With HSE06, we obtain for the (010) surface plane of Al3B2P4As in Cm (7.1 Å film) a computed band gap Eg of 1.60 eV.
With mBEEF, we obtain for Ni2Cu3Al2In3 in Cm a computed band gap Eg of 0.00 eV.
Calculations on A15 W3Si in Pm-3n with r2SCAN yield a computed band gap Eg of 0.00 eV. Measurements on it find a band gap of 0 eV (A15, a metal, no gap).
With HSE06, we obtain for RbNaCuSb in P21/m a computed band gap Eg of 0.85 eV.
With HSE06, we obtain for CoPt2Al4 in R-3m a computed band gap Eg of 0.00 eV.
With HSE06, we obtain for the (010) surface plane of Au3Sn2Bi in P21/m (6.3 Å film) a computed band gap Eg of 0.00 eV.
Calculations on the (010) surface plane of SrMn2F6 in C2/m (4.1 Å film) with HSEsol (remark: not the ground state) yield a computed band gap Eg of 4.61 eV.
Calculations on the (100) surface plane of CsTlCu2Cl4 in I222 (11.1 Å film) with HSE06 yield a computed band gap Eg of 4.27 eV.
With HSE06, we obtain for Ag7Cu in P4/mmm a computed band gap Eg of 0.00 eV.
With sX-LDA, we obtain for a (110) film of Ba2AuSb (about 12 Å thick (on the ordered crystal's own axes)) a computed band gap Eg of 0.52 eV.
Calculations on the (110) surface plane of FeCo5Ga4 in P4/mmm (6.0 Å film) with HSE06 yield a computed band gap Eg of 0.00 eV.
Calculations on the (110) surface plane of Ir4Co in I4/m (12.6 Å film) with HSE06 yield a computed band gap Eg of 0.00 eV.
Calculations on Sc4NbCo5 in P4/mmm with r2SCAN yield a computed band gap Eg of 0.00 eV.
Calculations on the (10-10) surface of AuCuSn2 in P-3m1 (3.7 Å film) with HSE06 yield a computed band gap Eg of 0.00 eV.
With rVV10, we obtain for a sheet of TaWS3Se in Pm (3 layers) a computed band gap Eg of 0.00 eV.
Calculations on SrSi2 (strontium disilicide) in P-3m1 with r2SCAN yield a computed band gap Eg of 0.00 eV. In the lab, SrSi2 (P4132) shows a band gap of 0.04 eV (infrared optical conductivity).